1. AuAg2In2 [Aea2]: DFT (PBEsol) (remark: doubtful) density of states within about 0.2 eV of the Fermi energy 0.377 states/eV per atom
2. ZrSnSe4 [P2/m]: DFT (LDA) enthalpy of formation -0.79 eV per atom
3. Sc2InAlN4 [P2/m]: DFT (LDA) (remark: doubtful) directional harmonic mean hole mass ⟨1/m_h*⟩⁻¹ 0.460 m₀
4. Sr2HfTiO6 [P4/mmm], at 12 GPa: SevenNet-l3i5 (machine-learned potential) volume 12.5 Å³/atom
5. IrCo [R-3m], -1.6% biaxial strain in the (11-20) plane: DFT (PBE) density of states within about 0.4 eV of the Fermi energy 1.246 states/eV per atom, largest local spin magnetic moment μ_spin 1.426 μB
6. Ca3Cu2O4Cl2 [I4/mmm], +1% biaxial strain in the (001) plane, other dimensions held: DFT (PBE) mean nearest-neighbor separation 2.268 Å, smallest first-neighbour distance of oxygen 1.960 Å, first-shell O bond distance (max.) 1.960 Å
7. cadmium telluride [P6422]: Stillinger-Weber (force field) lowest Γ-point phonon frequency excluding acoustic modes (imaginary reported as negative) 22.38 1/cm
8. 3R-tungsten disulfide [R3m], at 1 GPa: PBE+D3(BJ) volume 17.0 Å³/atom; vs measured: WS2 (R3m) at ambient pressure: volume 17.74 Å³/atom (diffraction)